crystal & symmetry & case & theory & remark & result & observed \\
\hline
orthorhombic RhAgCu2 & No. 25 & - & PET-OMAD-S (machine-learned potential) & without LO-TO splitting & highest zone-center phonon frequency 242 cm⁻¹ & - \\
tetragonal Pt4Pd6LiCu & No. 139 & - & r²SCAN & - & formation energy -0.11 eV per atom & - \\
rhombohedral LiSbSe2 & No. 166 & - & GAM & doubtful & hole mass (harmonic mean over directions) 0.760 m_e & - \\
rhombohedral Na2InBiCl6 & No. 146 & - & r²SCAN & doubtful & mean electron effective mass 1.82 electron masses & - \\
tetragonal In2GeF4 & No. 139 & - & rVV10 & - & formation energy -1.95 eV per atom & - \\
tetragonal VGeBi & No. 107 & - & HSE & - & elastic Debye temperature 263.4 K & - \\
monoclinic Rh10SnPb & No. 12 & +2% uniaxial strain along [100] & r2SCAN+SOC & - & volume 15.0 Å³ per atom & - \\
cubic Mg4Au4Cd3Ga & No. 215 & - & GGA-PBEsol & without LO-TO splitting & highest zone-center phonon frequency 228 cm⁻¹ & - \\
tetragonal ScInN2 & No. 129 & +0.75% biaxial strain in the (001) plane & HSE & - & computed band gap 1.58 eV & - \\
hexagonal Sc3NiAl3Si2 & No. 189 & - & PBEsol+DMFT & - & computed band gap 0.00 eV & - \\
Sr2PdAg & P4/mmm & - & PET-OMAD-S (machine-learned potential) & - & elastic constant C44 19.32 GPa; Poisson's ratio (Hill average) 0.288; longitudinal speed of sound in a polycrystal 3.244 km/s; transverse speed of sound in a polycrystal 1.770 km/s; elastic Debye temperature 197.6 K & - \\
monoclinic Sr4SeSBr4 & No. 12 & - & rVV10 & - & hole mass (harmonic mean over directions) 0.872 m_e; shear modulus (Hill average) 11.82 GPa; Young's modulus (Hill average) 30.23 GPa; highest zone-centre vibration of the computed cell 204.6 cm⁻¹; energy of mixing from Sr2SeBr2 and Sr2SBr2 in the R-3m structure 2.669 meV/atom; Poisson's ratio (Hill average) 0.279 & - \\
tetragonal V4CrMn & No. 123 & - & HSE & - & density of states within about 0.2 eV of the Fermi level 0.548 states/eV per atom & - \\
LiO & C2/m & at 1.5 GPa & HSE & - & computed smallest direct gap 5.203 eV & LiO (P63/mmc) at ambient pressure: optical gap 3.0 eV (powder, 295 K, UV/Vis diffuse reflectance) \\
rock-salt ScSe & Fm-3m & +1.5% biaxial strain in the (110) plane & LDA & - & volume 19.4 Å³ per atom & unstrained ScSe (Fm-3m): volume 20.09 Å³/atom (diffraction) \\
Mg3Cd2HgSe6 & P3m1 & - & PET-MAD-S 1.6 (machine-learned potential) & - & volume 27.7 Å³ per atom & - \\
trigonal LaPbSbO6 & No. 149 & - & GGA-PBEsol & - & formation energy -1.95 eV per atom & - \\
tetragonal K3RbMg4Bi4 & No. 107 & - & GGA-PBEsol & - & mean electron effective mass 0.06 electron masses & - \\
tetragonal LaMo2Ga2C & No. 123 & - & PET-OMAD-S (machine-learned potential) & - & formation energy -0.35 eV per atom & - \\
trigonal LaGeTaO6 & No. 163 & - & r²SCAN & - & volume 13.2 Å³ per atom & - \\
trigonal YScAu2Ge2 & No. 156 & - & MACE-MPA-0 (machine-learned potential) & - & elastic constant C44 48.27 GPa; Poisson's ratio (Hill average) 0.299; longitudinal speed of sound in a polycrystal 3.844 km/s; transverse speed of sound in a polycrystal 2.058 km/s; elastic Debye temperature 251.8 K & - \\
rhombohedral CaNiSi2 & No. 166 & - & r²SCAN & - & density of states within about 0.2 eV of the Fermi level 0.279 states/eV per atom; mean Fermi velocity 7.121 10⁵ m/s; Drude plasma energy (mean over directions) 4.858 eV; Drude plasma energy (in the basal plane) 5.326 eV; Drude plasma energy (along c) 3.751 eV; resistivity times mean free path, ρλ (mean over directions) 16.09 10⁻¹⁶ Ω m² & - \\
NbRh2Zn & I4/mmm & - & GGA-PBEsol & - & elastic constant C13 206.2 GPa; elastic constant C33 310.8 GPa; elastic constant C44 107.0 GPa; Poisson's ratio (Hill average) 0.341; longitudinal speed of sound in a polycrystal 5.690 km/s; transverse speed of sound in a polycrystal 2.797 km/s & - \\
monoclinic K2H2SSe & No. 6 & - & WC & - & hole mass (harmonic mean over directions) 0.909 m_e & - \\
monoclinic Sr2CrNbO6 & No. 12 & +3% uniaxial strain along [010], other dimensions held & BEEF-vdW & not the ground state & largest spin moment on one atom 2.694 μB & - \\
rhombohedral Cs3AuSeS & No. 161 & - & r²SCAN & - & density 4.583 g/cm³; mean distance to the nearest neighbour 2.951 Å; lattice constant a 9.688 Å; lattice constant c 18.90 Å; mean distance from the Cs site to its 6 nearest neighbours 3.678 Å & - \\
triclinic Ga3NPSb & No. 1 & - & HSE & - & density of states within about 0.4 eV of the Fermi level 0.059 states/eV per atom & - \\
NbRh2Cu & P4/mmm & - & LDA & - & density of states within about 0.2 eV of the Fermi level 0.245 states/eV per atom; mean Fermi velocity 5.043 10⁵ m/s & - \\
hexagonal CaLiP & No. 194 & - & HSE & - & formation energy -1.11 eV per atom & - \\
SrCa2LaRu & P4/mmm & - & PET-OMat-S (machine-learned potential) & - & formation energy -0.04 eV per atom & - \\
monoclinic In2AlPSb2 & No. 8 & - & HSE & - & computed smallest direct gap 0.938 eV & - \\
tetragonal Pb2Ag2SeTeF2 & No. 99 & - & PET-MAD-S 1.6 (machine-learned potential) & - & volume 21.6 Å³ per atom & - \\